First-principles data

| compound | space group | system | theory | remark | result | lab value |
|---|---|---|---|---|---|---|
| AlSc2BN4 | Pm | - | PBEsol | - | hole mass (harmonic mean over directions) 0.638 m_e | - |
| Zn4Sr2GeSi3 | P-4m2 | - | PBEsol+D3 | - | density of states within about 0.2 eV of the Fermi level 0.197 states/eV per atom | - |
| La4Ge2SSe | Cmmm | - | PET-OMAD-S (machine-learned potential) | - | lowest optical phonon at the zone centre (negative if imaginary) 44.99 cm⁻¹ | - |
| Cu2MnSO6 | R3 | - | AM05 | doubtful | density of states within about 0.2 eV of the Fermi level 0.349 states/eV per atom; spin polarisation near the Fermi level 87.92 %; largest spin moment on one atom 4.139 μB | - |
| Bi4CaSrO8 | Cm | - | MACE-MPA-0+D3(BJ) (machine-learned potential) | - | lowest optical phonon at the zone centre (negative if imaginary) 34.01 cm⁻¹ | - |
| Al2Co7 | P-3m1 | non-spin-polarized | PBEsol | - | density of states within about 0.4 eV of the Fermi level 2.258 states/eV per atom; energy relative to the ferromagnetic start 194.8 meV per Co atom | - |
| CdCs4As2 | R-3m | - | r2SCAN | - | bulk modulus 12 GPa | - |
| Nb2PtSi2 | Immm | - | PBEsol | - | formation energy -0.79 eV per atom | - |
| Ga2ZnGeO6 | P-6m2 | - | rev-vdW-DF2 | - | volume 11.0 Å³ per atom | - |
| Sn2Ti5HfO | Cm | - | PBEsol | - | density of states within about 0.2 eV of the Fermi level 0.939 states/eV per atom | - |
| Cu3Ti2 | P4/nmm | (001) biaxial strain, ε_∥ = +3.6%, ε_⊥ = 0 | r2SCAN | - | mean distance to the nearest neighbour 2.640 Å; shortest distance from Cu to its first shell of neighbours 2.607 Å; longest distance from Cu to its first shell of neighbours 3.230 Å | - |
| Al4GaAs2Sb3 | I-4m2 | under biaxial strain of -0.5% in the (001) plane | PBEsol | - | volume 26.5 Å³ per atom | - |
| Ca3SeO6 | R-3 | - | SevenNet-l3i5 (machine-learned potential) | - | bulk modulus 106 GPa | - |
| Ga2Cu2ZrHf | P-6m2 | +1% [0001] uniaxial strain | r2SCAN | - | density of states within about 0.4 eV of the Fermi level 0.623 states/eV per atom; energy relative to the unstrained cell 0.248 meV/atom; uniaxial stress, positive in tension 1.066 GPa | - |
| Cu4CaSb2 | P4_2/mnm | - | HSE06 | - | density of states within about 0.4 eV of the Fermi level 0.165 states/eV per atom | - |
| SnO | Pmn2_1 | (100) biaxial strain, ε_∥ = -1.5%, ε_⊥ = 0 | r2SCAN+rVV10 | - | hole mass (harmonic mean over directions) 0.759 m_e; energy relative to the unstrained cell 1.766 meV/atom; mean in-plane stress, positive in tension -0.724 GPa | - |
| HgLi2SiSe3Te | Cm | - | rMS-RPBEl | doubtful: it includes the strain energy of another functional's geometry | formation energy -0.64 eV per atom | - |
| rosiaite-type PbSb2O6 | - | - | PBE0@PBE | - | calculated band gap 3.83 eV | optical gap = 3.54 eV (taking the edge as indirect, at an unstated temperature, by diffuse reflectance, on a powder) |
| NbTi2Hf2N5 | R-3m | - | TM | - | density of states within about 0.2 eV of the Fermi level 0.354 states/eV per atom | - |
| Li2NaCs2Br5 | P1 | +1.5% [100] uniaxial strain | PBEsol | doubtful: the cell's symmetry or starting geometry may have kept it from a lower structure | electron effective mass 0.36 electron masses | - |
| PbRhTiLi | F-43m | - | rVV10 | - | volume 16.7 Å³ per atom | - |
| Ga8CuCoRh6 | I4/mmm | - | MACE-MPA-0 (machine-learned potential) | - | volume 13.7 Å³ per atom | - |
| orthorhombic MgSiN2 | - | - | PBEsol | - | hole mass (harmonic mean over directions) 1.404 m_e | - |
| rock salt YN | - | - | PBE0 | - | calculated smallest direct gap 2.218 eV | smallest direct gap = 1.45 eV (powder, optical absorption edge) |
| Sn5S2SeTe2 | R-3m | - | PET-MAD-S 1.6 (machine-learned potential) | - | volume 28.2 Å³ per atom | - |
| Mg2Hg2S3Se | Cmm2 | - | HSE06 | - | electron effective mass 0.17 electron masses | - |
| Rh2Al2WNb | Imm2 | in the unit cell of NbWRu2Rh2 | PBEsol | - | calculated band gap 0.00 eV | - |
| Ni4IrW | F-43m | under biaxial strain of -0.5% in the (001) plane | optB88-vdW | - | density of states within about 0.2 eV of the Fermi level 1.047 states/eV per atom | - |
| HfSTe | F-43m | - | HSE06 | - | calculated band gap 0.34 eV | - |
| CsSnI2Br | Pmmm | started as P21/m | MACE-MPA-0 (machine-learned potential) | - | formation energy -1.16 eV per atom | - |
| OsRbF6 | R-3m | - | PBEsol | - | shear modulus (Hill average) 7.46 GPa; Young's modulus (Hill average) 19.50 GPa; elastic constant C11 31.31 GPa; elastic constant C12 14.02 GPa; elastic constant C13 7.39 GPa; elastic constant C33 32.54 GPa | - |
| In2SbAl2P5 | I-4m2 | - | r2SCAN+SOC | - | formation energy -0.26 eV per atom | - |